Simulation summary

cubic Bi2O3 (space group Fd-3m) was studied in r²SCAN+D4, where its effective mass of electrons equals 0.54 mₑ.
rhombohedral In4Se3S (space group R3m) (at 4 gigapascals) was studied in PBE+D3(BJ), where its V/N equals 25.8 Å^3/atom.
Within LDA, fluorite-type Ga2Au is found to have a compression modulus of 96 GPa.
Within SevenNet-l3i5 (machine-learned potential), BaRuBi2 (space group I4/mmm) (remark: without LO-TO splitting) is found to have a maximum zone-center phonon frequency (no LO-TO splitting) of 187 cm⁻¹.
B19 AuCd (space group Pmma) was studied in GGA-PBE, where its density of electronic states g(E) within roughly 0.2 eV on either side of the Fermi level equals 0.301 states/eV per atom and its average Fermi velocity equals 11.59 10⁵ m/s.
Sn2GeSiO8 (space group Pm) was studied in r²SCAN, where its relative energy vs. P2/m ordering equals 3.993 meV/atom.
Within GGA-PBEsol, hexagonal CO2 (space group P6222) is found to have a total-energy difference E − E_P6422 of 0.00 meV/atom.
hexagonal close-packed Ru (under biaxial strain of -3.6% in the (11-20) plane, other dimensions fixed) was studied in GGA-PBEsol (remark: without LO-TO splitting), where its maximum zone-center phonon frequency (no LO-TO splitting) equals 340 cm⁻¹.
tetragonal Hf2Ba3O7 (space group I4/mmm) (at 1.5 gigapascals) was studied in r²SCAN, where its calculated minimum direct energy gap equals 4.306 eV.
Within GGA-PBEsol, rhombohedral Al3YO6 (space group R3) is found to have a formation energy per atom of -3.15 eV/atom.
tetragonal VBiSr2O6 (space group I4mm) was studied in PBE+U, where its unit-cell parameter a equals 5.713 Å and its length of lattice vector c equals 9.912 Å.
orthorhombic HgCsSbSe3 (space group Cmc21) (ε_biax = -2% in the (100) plane) was studied in LDA, where its maximum distance from Cs to its first-shell neighbors equals 3.748 Å and its εzz (z normal to the (100) plane) equals 1.312 %.
rhombohedral Al2Te3 (space group R3) was studied in LDA, where its effective mass of electrons equals 0.15 mₑ.
orthorhombic ZrHfSi2 (space group Pmm2) (cell parameters taken from HfTiSi2) was studied in GGA-PBEsol, where its density of electronic states g(E) within roughly 0.4 eV on either side of the Fermi level equals 0.364 states/eV per atom.
Within revTPSS, tetragonal PbGe5 (space group I-4m2) is found to have a density of electronic states g(E) within roughly 0.2 eV on either side of the Fermi level of 0.099 states/eV per atom.
Within GGA-PBEsol, Sn6C (space group P-31c) (remark: doubtful) is found to have a density of electronic states g(E) within roughly 0.4 eV on either side of the Fermi level of 0.494 states/eV per atom.
Experimentally, unstrained Ta2Se8I (I422) has a band gap of 0.26 eV (full Peierls gap, below 263 K transition, resistivity vs temperature). tetragonal Ta2Se8I (space group I422) (ε_biax = -1.6% in the (001) plane) was studied in GGA-PBE, where its calculated band-gap energy equals 0.00 eV.
Within GGA-PBE, trigonal Zn3Hg3TeS2Se3 (space group P31m) is found to have a formation energy per atom of -0.40 eV/atom.
In the lab, GeO2 (P42/mnm) shows a volume of 9.22 Å³/atom (diffraction). Within LDA, tetragonal GeO2 is found to have a V/N of 9.2 Å^3/atom.
Measurements on unstrained Sc3LaB4O12 (Cc) find a volume of 11.10 Å³/atom (diffraction). huntite-type Sc3LaB4O12 (-2% [1-100] uniaxial strain) was studied in GGA-PBEsol, where its V/N equals 11.0 Å^3/atom.
trigonal Bi3GaIn2 (space group P3m1) was studied in GGA-PBE, where its V/N equals 38.1 Å^3/atom.
Within PBEsol+D3, trigonal Ga3P2Sb (space group P3m1) is found to have a density of electronic states g(E) within roughly 0.2 eV on either side of the Fermi level of 0.031 states/eV per atom.
Within PBE+D4, orthorhombic AgInS (space group Pmmm) (at 15 gigapascals) is found to have a density of electronic states g(E) within roughly 0.4 eV on either side of the Fermi level of 0.324 states/eV per atom.
Within GGA-PBE, monoclinic Ca4PVS8 (space group C2/m) is found to have a mass density of 2.739 g/cm3, a mean distance to the closest neighbouring atom of 2.480 Å, a unit-cell parameter a of 14.87 Å, a lattice constant b of 4.672 Å, a length of lattice vector c of 9.112 Å and an angle β between the conventional lattice vectors a and c of 107.1 degrees.